Computed values

When SiO2 (P42/mnm) is measured, the optical gap is 8.75 eV (single crystal, 290 K, optical absorption threshold). We ran DD-r²SCANH on stishovite (SiO$_2$) and found that its computed largest eigenvalue gap in the neighborhood of the Fermi level is 9.670 eV and its computed gap between the highest occupied and lowest unoccupied levels is 9.670 eV.